DFT results

MgGd2TiO6 [P21/c] by PBE+U => net moment 1.40 μB per atom
chromium fluoride (Cr2F5) [C2/c], -0.75% strain applied along the [010] axis by revPBE => net moment 1.00 μB per atom
yttrium chromium oxide (YCrO3) [Pnma], biaxially strained by +2% in the (100) plane by r2SCAN meta-GGA (remark: not the ground state) => net moment 0.60 μB per atom
MnFeIn4O8 [F-43m] by DFT (PBEsol) (remark: not the ground state) => net moment 0.65 μB per atom
Eu-Cd-Zn compound Eu2CdZn [P4/mmm], P = 2 GPa by RPBE => net moment 3.56 μB per atom
CdCl2-type NiCl2, biaxially strained by -3% in the (0001) plane by r2SCAN meta-GGA => net moment 0.67 μB per atom
tungsten vanadium oxide (WVO4) [Pmma], +0.5% strain applied along the [100] axis by DFT (PBE) => net moment 0.22 μB per atom
Ti2MnFe [P4/mmm], +2.25% biaxial strain in the (001) plane, other dimensions held by r2SCAN meta-GGA (remark: doubtful) => net moment 0.31 μB per atom
manganese gold zinc nitride (Mn6AuZnN2) [P4/mmm] by DFT-LDA => net moment 0.88 μB per atom
B2 CoFe [Pm-3m], +2.4% strain applied along the [001] axis by DFT (PBE) => net moment 2.27 μB per atom [experiment: unstrained CoFe (CsCl type (B2), Pm-3m): saturation moment per atom 2.35 μB (atomically ordered)]
Fe2OSe [Cmmm], biaxially strained by +1% in the (001) plane by optB86b-vdW+U => net moment 0.00 μB per atom
Ti-Co compound TiCo3 [I4/mmm] by DFT (PBE) => net moment 0.73 μB per atom
normal spinel CoGa2O4, same cell size and shape as MnGa2O4 by MS2 => net moment 0.00 μB per atom
Mn-Fe-Co compound MnFe6Co [P4/mmm], P4/mmm ordering, 0% unlike pairs by DFT (PBE) => net moment 2.04 μB per atom
Mn-Ru-Co compound MnRu2Co [Imm2], same cell size and shape as MnFe2Co by r2SCAN meta-GGA => net moment 1.20 μB per atom
VNBr [Cmmm], P = 6 GPa by HSE06 hybrid DFT => net moment 0.33 μB per atom
manganese zinc nitride (Mn3ZnN) [Pm-3m] by DFT (PBE) => net moment 0.75 μB per atom
barium hafnium vanadium oxide (BaHfV2O7) [Imma] by HSE06 hybrid DFT => net moment 0.18 μB per atom
WVSeTe3 [P3m1], biaxially strained by +2.4% in the (0001) plane by rev-vdW-DF2 => net moment 0.15 μB per atom
goethite (HFeO2) [Pnma], +3% biaxial strain in the (010) plane by TASK => net moment 0.00 μB per atom
Mn-Co-Pt compound Mn3Co3Pt2 [P-4m2], +1% strain applied along the [001] axis by DFT (PBE) => net moment 1.83 μB per atom
barium iron niobium oxide (Ba2FeNbO6) [P4/mmm], biaxially strained by -1% in the (110) plane by AM05 (remark: not the ground state) => net moment 0.39 μB per atom
Ni-Ag compound NiAg [P63/mmc] by LAK (remark: doubtful) => net moment 0.29 μB per atom
Cu-Co-Ni compound CuCo4Ni3 [P-4m2] by DFT (PBEsol) => net moment 1.05 μB per atom
α-MnTe, biaxially strained by +0.8% in the (0001) plane by DFT (PBE) => net moment 0.00 μB per atom
Ni-Pt compound NiPt [P-6m2], +3.6% strain applied along the [0001] axis by DFT (PBEsol) => net moment 0.54 μB per atom [experiment: unstrained Ni0.5Pt0.5 (alloy, Fm-3m): saturation moment per atom 0.22 μB (average moment per atom)]
Hf4Cr2CN [P-3m1] by PW91 => net moment 0.57 μB per atom
Fe4SbAs [P4mm], biaxially strained by -3.6% in the (110) plane by DFT (PBEsol) => net moment 1.18 μB per atom
iron selenide (FeSe) [P63mc] by DFT (PBE) (remark: not the ground state) => net moment 1.77 μB per atom
Fe2AsBr [R-3m], same cell size and shape as Fe2PBr by AM05 => net moment 0.52 μB per atom
CoPt [Pm-3m] by DFT-LDA => net moment 1.05 μB per atom [experiment: CoPt (P4/mmm): net moment 1.2 μB/atom]
NaV6O15F [Amm2] by PBE+U => net moment 0.00 μB per atom